DFT results

Formula; Symmetry; Theory; V/N [Å3/atom]; experiment
B2 Lu1 Ru1; Pnma; r2SCAN; 11.9; volume = 11.93 Å³/atom (diffraction)
Cl4 Pd1 Rb2; P4/mmm; r²SCAN+rVV10; 31.3; -
O3 Si1 Sr1; P212121; r2SCAN; 14.2; O3 Si1 Sr1 (C2/c): volume = 14.87 Å³/atom (293 K, diffraction)
Br1 Cl3 O4 Si3; C2; r2SCAN; 27.1; -